Simulation summary

Q: What does HSEsol give for Mg2ZrSiO6 [Pmm2]?
A: The calculated min. direct gap is 4.669 eV.

Q: What does GGA-PBE give for c-BN?
A: The calculated min. direct gap is 8.830 eV.
Measurements on BN (hexagonal (layered), P63/mmc) find a smallest direct gap of 6.42 eV (film, 300 K, photocurrent excitation spectroscopy).

Task: estimate the GGA-PBE result for rhombohedral ordered Mg₀.₅Cd₀.₅SnO₃ [R3, No. 146] (+1% biaxial strain in the (0001) plane).
Answer: calculated min. direct gap 1.735 eV

Task: estimate the HSE06@PBE result for Mo4S7Se [Pm] (+2.25% uniaxial strain along [010]).
Answer: calculated min. direct gap 1.851 eV

Task: estimate the GW (G0W0 from PBE) result for trigonal Al₂GaAs₃ [P3m1, No. 156].
Answer: calculated min. direct gap 1.450 eV

Task: estimate the GGA-PBEsol result for HgZn3S4 [Pm] (+3% biaxial strain in the (010) plane, other dimensions held).
Answer: calculated min. direct gap 0.822 eV

Task: estimate the HSE06@PBE result for rhombohedral Be₂CsBO₃F₂ [R32, No. 155] (at 5 GPa).
Answer: calculated min. direct gap 8.605 eV
In the lab, Be2CsBO3F2 (R32) at ambient pressure shows an optical gap of 8.23 eV (UV absorption edge).

Task: estimate the HSE06@PBE result for monoclinic ordered K₀.₅Na₀.₅H₂N [Pm, No. 6] (at 3 GPa).
Answer: calculated min. direct gap 3.469 eV

Q: What does HSE give for a two-dimensional (2D) nanosheet of GeBi₂Te₄ (+1% biaxial strain in its plane)?
A: The calculated min. direct gap is 0.896 eV.

Q: What does r²SCANh give for rhombohedral ordered In₀.₅Ga₀.₂₅Al₀.₂₅P [R3m, No. 160] (at 1 GPa)?
A: The calculated min. direct gap is 1.825 eV.

Q: What does HSE06@PBE give for CuPt-ordered InAlP2 [R3m] (-1.2% biaxial strain in the (0001) plane)?
A: The calculated min. direct gap is 2.409 eV.
As measured, Al0.5In0.5P (alloy, F-43m) has a smallest direct gap of 2.61 eV (film, 6e+17 carriers per cm³, p-type cladding layer in laser structure, photoreflectance).

Q: What does mBJ give for CaVAsO6 [Cm] (+1% biaxial strain in the (001) plane)?
A: The calculated min. direct gap is 3.171 eV.

Q: What does HSE06@PBE give for WMoS2Se2 [Pm]?
A: The calculated min. direct gap is 1.916 eV.
Experiment gives WMoS2Se2 (alloy, P63/mmc) an optical gap of 1.74 eV (nanostructure, UV-Vis absorbance).

Q: What does HSE give for monoclinic TiBaF₆ [P2/m, No. 10]?
A: The calculated min. direct gap is 2.904 eV.

Q: What does HSE03 give for LaCuTi2O6 [P4/mmm]?
A: The calculated min. direct gap is 3.042 eV.

Task: estimate the PW91 result for TaNb2VO10 [P-4] (-3.6% biaxial strain in the (001) plane, other dimensions held).
Answer: calculated min. direct gap 2.407 eV